Crystal & Space group & System & Method & Remark & Result & measured \\
\hline
Li7TaO6 & R3 & - & HSE06 & - & theoretical band gap E_g 6.13 eV & - \\
AgMg2GaTe4 & I-42m & - & AFQMC on cohesion (against r2SCAN) & - & ΔE_coh (AFQMC − DFT) 0.04 eV atom⁻¹ & - \\
MnCo & P4/mmm & - & r2SCAN & the magnetic order is undecided & maximum on-site magnetic moment 3.66 μB; magnetization 0.46 T; modulus of the electron spin polarization P(E_F) 87 % & - \\
ZrIrBi & F-43m & - & HSE06 & - & theoretical minimum direct band gap 0.91 eV & - \\
rubidium ditungstate & P21/c & - & GW (G₀W₀@HSE06) & - & theoretical band gap E_g 4.82 eV & - \\
NdTiGe & P4/nmm & - & r2SCAN & 4f moments left out; the magnetic order is undecided & maximum on-site magnetic moment 0.79 μB; magnetization 0.28 T; modulus of the electron spin polarization P(E_F) 21 %; energy by which FM order is favored over the best competing order 0.0 meV per magnetic atom & ordered moment = 2.6 μB (for Nd, 2 K, neutron powder diffraction) \\
Ti10CoAs5 & I422 & - & r2SCAN+DMFT at 600 K with a fixed double counting & - & magnetic-ion character at the poorer band edge in DMFT, set to 0 if gapless or if a wide band determines the gap 0.00 % & - \\
karrooite (magnesium dititanate) & Cmcm & - & HSE06 & - & theoretical band gap E_g 4.54 eV & band gap = 3.4 eV (pseudobrookite) \\
NaGeSbTe3 & P3m1 & - & HSE06 & - & theoretical minimum direct band gap 1.36 eV & - \\
NaCl-type lanthanum monobismuthide & - & - & the RPA on a second structure type (on r2SCAN's orbitals) & - & ΔE_RPA (zinc blende − this structure) 637 meV per atom; abs(ΔE_RPA) relative to the zincblende (ZB) phase 637 meV per atom & - \\
LaPt6B2 & R-3m & - & r2SCAN & - & shear modulus μ 51.9 GPa; modulus of elasticity 143 GPa & - \\
BaAg2O2 & P-3m1 & - & AFQMC on the volume (with the RPA's size correction) & - & AFQMC equilibrium volume 17.33 Å^3/atom; ΔV/V (AFQMC − DFT) 0.4 %; auxiliary-field QMC bulk modulus B 81.3 GPa & - \\
KZnAs & P63/mmc & - & r2SCAN & - & theoretical band gap E_g 0.84 eV & - \\
ZnHfN2 & P3m1 & - & r2SCANh & - & theoretical minimum direct band gap 3.67 eV; theoretical band-gap energy (incl. SOC) 3.28 eV; mass per unit volume 9.39 g/cm^3; energy relative to competing phases -73 meV per atom & - \\
CuMg2V2O8 & P21/c & - & r2SCAN+rVV10 & the magnetic order is undecided & magnetic moment per atom 0.08 μ_B/atom & - \\
Y4Ni3Al & Pmm2 & compare: elements & PBEsol & - & volume calculated with the PBEsol functional 20.49 Å^3/atom; PBEsol formation enthalpy ΔH_f at 0 K -0.395 eV atom⁻¹ & - \\
cubic dititanium carbide & - & - & r2SCAN & - & bulk modulus B_0 148 GPa & - \\
ScPd2Sn2 & Pmmn & - & r2SCAN & - & mass per unit volume 8.10 g/cm^3; energy relative to competing phases 12 meV per atom; cohesive energy 4.45 eV atom⁻¹; density of states at the Fermi energy 0.33 per eV per atom & - \\
Ti4C2O & C2/m & - & r2SCAN & - & magnetic moment per atom 0.00 μ_B/atom & - \\
BaYFe2O5 & Pmma & - & r2SCAN+U & - & mass per unit volume 5.91 g/cm^3; energy relative to competing phases 19 meV per atom & - \\
TlNbO4 & P2/c & - & r2SCAN & - & V/N 12.8 Å^3/atom & - \\
thallium bismuth diselenide & R-3m & - & the RPA on a reaction (on r2SCAN's orbitals) & - & energy cost of releasing solid selenium (RPA) 0.84 eV per Se atom & - \\
Au2GaBO4 & I-4 & - & HSE06 & - & theoretical band gap E_g 0.42 eV & - \\
GaTiTaO6 & P42nm & - & r2SCAN & - & mass per unit volume 6.81 g/cm^3; energy relative to competing phases 24 meV per atom; cohesive energy 6.49 eV atom⁻¹ & - \\
NaTlS3 & Cmc21 & - & HSE06 & - & theoretical minimum direct band gap 1.33 eV & - \\
YCoNi & Imma & - & r2SCAN & - & shear modulus μ 35 GPa; modulus of elasticity 96 GPa & - \\
Li2MgZnN2 & I-42d & - & r2SCAN & - & V/N 9.9 Å^3/atom & - \\
ZrTi2 & P6/mmm & (11-21) surface & r2SCAN & - & E_vac − E_F 3.39 eV & - \\
Na3BeH5 & I4/mcm & - & r2SCAN+rVV10 & - & mass per unit volume 1.42 g/cm^3; energy relative to competing phases 6 meV per atom; cohesive energy 2.42 eV atom⁻¹ & - \\
Ag2MgGeTe4 & I-42m & - & r2SCAN & - & bulk modulus B_0 42 GPa & - \\
T2-MgAl2C2 & - & - & AFQMC on cohesion (with the RPA's size correction) & - & cohesive energy from auxiliary-field quantum Monte Carlo 4.95 eV atom⁻¹; ratio of the correlation contribution to the total cohesive energy 34 % & - \\
ordered In0.75Al0.25P & P-43m & - & r2SCAN & - & bulk modulus B_0 74 GPa & - \\